compound, symmetry, case, functional, remark, result, measured
Cu₂IrMg, P4/mmm, -, PET-OMAD-S (machine-learned potential), -, mean atomic volume 13.2 A^3/atom, -
Mg₂InGa₃O₈, R3̄m, -, DSH, -, calculated minimum vertical band gap 5.968 eV, -
cesium sodium iron chloride double perovskite, Fm3̄m, shear strain of +1.5% between the [001] and [110] directions, B1WC, -, calculated band gap 2.67 eV, "Cs2NaFeCl6 (Fm-3m): optical gap 2.48 eV (at 90 K, by optical absorption, on a single crystal)"
NbSnS₂Se₂, P3̄m1, -, optB88-vdW, -, D(E) averaged from about 0.2 eV below to about 0.2 eV above EF 0.389 states/eV per atom, -
Sr2PbS4, P21/m, -, DD-PBE0, -, calculated band gap 2.38 eV, -
rock-salt NaBr, Fm-3m, +1% uniaxial strain along [110], rSCAN, -, hole conductivity effective mass (directional harmonic mean) 1.161 m_0, -
Cu₂GaSbSe₄, I4̄2m, -, r2SCAN meta-GGA, -, lowest ω_opt(Γ) (< 0 if imaginary) 33.32 cm-1, -
Ca2Sb, P4/nmm, -, r2SCAN+SOC, -, mean atomic volume 31.4 A^3/atom, Ca2Sb (I4mm): volume 30.04 Å³/atom (diffraction)
Ag2Ni2AsP, P4mm, on the lattice of Rh2Ni2AsP, r2SCAN meta-GGA, -, D(E) averaged from about 0.2 eV below to about 0.2 eV above EF 0.599 states/eV per atom; direction-averaged ωp 5.992 eV; in-plane Drude plasma frequency 6.233 eV; c-axis Drude plasma frequency 5.479 eV; ρ0λ averaged over transport directions 7.705 10⁻¹⁶ Ω m²; ρ0λ within the basal plane 7.031 10⁻¹⁶ Ω m², -
TiSi₂C₃, P3m1, "(101̄0)-plane biaxial strain: +1%, cell clamped out of plane", PET-OMAD-S+D3(BJ) (machine-learned potential), -, E_strained − E_unstrained 3.429 meV atom⁻¹; direction-averaged in-plane stress σip (positive for tension) 4.811 GPa, -
SrCaCdAsSb, Cmc2₁, -2% [100] uniaxial strain, M11, -, calculated minimum vertical band gap 5.462 eV, -
Sr₂CuZn, R3m, +3.6% [112̄0] uniaxial strain, AM05, doubtful, lowest ω_opt(Γ) (< 0 if imaginary) 74.82 cm-1, -
In₂Al₂N₃P, Cm, +0.5% [001] uniaxial strain, PET-OMat-S+D3(BJ) (machine-learned potential), -, E_strained − E_unstrained 0.163 meV atom⁻¹; uniaxial tensile stress (negative in compression) 0.727 GPa, -
Ca3InN, Pm-3m, -, r2SCAN meta-GGA, -, E_form -0.77 eV per atom, -
KYS2, R3m, -, DFT (PBEsol), -, lowest ω_opt(Γ) (< 0 if imaginary) 95.43 cm-1; mean high-frequency relative permittivity 4.972; orientation-averaged phonon thermal conductivity at 300 K 4.534 W/m·K; κL perpendicular to c at 300 K 5.691 W/m·K; phonon thermal conductivity along the c-axis at 300 K 2.219 W/m·K; average lattice thermal conductivity of the isotopically pure crystal at 300 K 4.566 W/m·K, -
ordered ZnS₀.₈Te₀.₂, R3m, P = 3 GPa, r2SCAN meta-GGA, without LO-TO splitting, ω_max(Γ) 356 cm-1, -